Computed values

Task: estimate the PBEsol result for Fe2MnNi3 (C2/m) (-1% biaxial strain in the (100) plane).
Answer: magnetic moment 1.48 μB per atom

Q: What does r2SCAN give for Co5PtSi3 (Amm2) (on the lattice of PtPd5Si3) (remark: doubtful: the cell isn't fully relaxed)?
A: The magnetic moment is 0.76 μB per atom.

Task: estimate the PBE0 result for LaYCr2O6 (R3) (at 5 GPa).
Answer: magnetic moment 0.00 μB per atom

Q: What does r2SCAN give for CdMnTe2 (Cm) (+3.6% uniaxial strain along [010])?
A: The magnetic moment is 0.00 μB per atom.

Q: What does PBE give for Ba4FeNiO8 (Pc) (+0.75% biaxial strain in the (001) plane)?
A: The magnetic moment is 0.43 μB per atom.

Task: estimate the r2SCAN result for CrNbHfN3 (P3m1) (remark: not the ground state).
Answer: magnetic moment 0.00 μB per atom

Q: What does PBE+U give for BFeMnO4 (Pnma)?
A: The magnetic moment is 0.00 μB per atom.

Task: estimate the r2SCAN result for AlFe (Pm-3m) (+2% biaxial strain in the (110) plane).
Answer: magnetic moment 0.97 μB per atom

Q: What does SCAN give for Se5TaV (Pm)?
A: The magnetic moment is 0.04 μB per atom.

Task: estimate the LAK result for Co9LaMg2 (R-3m) (remark: doubtful).
Answer: magnetic moment 1.18 μB per atom

Q: What does B3LYP give for CsFeS2 (Immm)?
A: The magnetic moment is 0.00 μB per atom.

Q: What does PBE give for CoFeSn2 (P6/mmm) (+3.6% biaxial strain in the (0001) plane, other dimensions held)?
A: The magnetic moment is 0.48 μB per atom.

Q: What does r2SCAN give for Cr2NbO8Ta (Amm2)?
A: The magnetic moment is 0.00 μB per atom.

Q: What does PBE+U give for Cs4CuF8Ni (P4/mmm)?
A: The magnetic moment is 0.21 μB per atom.

Q: What does PBEsol give for Co3NiSiSn (P3m1)?
A: The magnetic moment is 0.27 μB per atom.

Q: What does PBE give for Heusler AlMn2V (Fm-3m) (remark: doubtful)?
A: The magnetic moment is 0.50 μB per atom.
As measured, it has a saturation moment per atom of 0.455 μB (L2_1).

Task: estimate the LDA result for MnNiPdPt (Pmmm) (at 16 GPa).
Answer: magnetic moment 1.10 μB per atom

Task: estimate the r2SCAN result for CrN2Ti (P4/mmm).
Answer: magnetic moment 0.63 μB per atom

Task: estimate the PBEsol result for a nanosheet of CrPSe4 (+1.2% biaxial strain in its plane).
Answer: magnetic moment 0.50 μB per atom

Q: What does PBE give for Ni6ScSi6 (P6/mmm)?
A: The magnetic moment is 0.00 μB per atom.

Task: estimate the PBE result for CoCu (P-6m2) (+1.6% uniaxial strain along [11-20]).
Answer: magnetic moment 0.80 μB per atom

Q: What does PBEsol give for CuO4Pr2 (I4/mmm) (-1% uniaxial strain along [100])?
A: The magnetic moment is 0.50 μB per atom.

Task: estimate the r2SCAN result for Ba6O18TiV5 (P1).
Answer: magnetic moment 0.17 μB per atom

Task: estimate the PBEsol result for Fe5MnNi6 (P4/mmm) (-1% biaxial strain in the (001) plane).
Answer: magnetic moment 1.43 μB per atom

Q: What does PBE give for Al2CoGeNi2 (P4mm) (+2.4% uniaxial strain along [110], other dimensions held)?
A: The magnetic moment is 0.10 μB per atom.

Task: estimate the PBE+U result for In2Mn3O9Sc (P-3c1).
Answer: magnetic moment 0.00 μB per atom

Task: estimate the r²SCANh result for Li2CoCl4 (Cmmm) (+0.5% uniaxial strain along [010]).
Answer: magnetic moment 0.43 μB per atom
Experimentally, unstrained Li2CoCl4 (Cmmm) has a saturation moment per atom of 0.34 μB (powder, in a saturating field, 2.5 K, SQUID magnetisation at 70 kOe).

Task: estimate the PBE+U result for FeO6Rh3 (Cmmm).
Answer: magnetic moment 0.35 μB per atom

Task: estimate the rev-vdW-DF2 result for BaO2SV (Pmm2) (+2.25% uniaxial strain along [010]).
Answer: magnetic moment 0.17 μB per atom

Q: What does LDA+U give for CaCu3Ru4O12 (Im-3)?
A: The magnetic moment is 0.02 μB per atom.

Q: What does PBE+U give for CsF6InMn (Imma)?
A: The magnetic moment is 0.00 μB per atom.

Q: What does PBEsol give for Mn6N2PdRu (P4/mmm) (+0.75% biaxial strain in the (001) plane) (remark: doubtful)?
A: The magnetic moment is 1.21 μB per atom.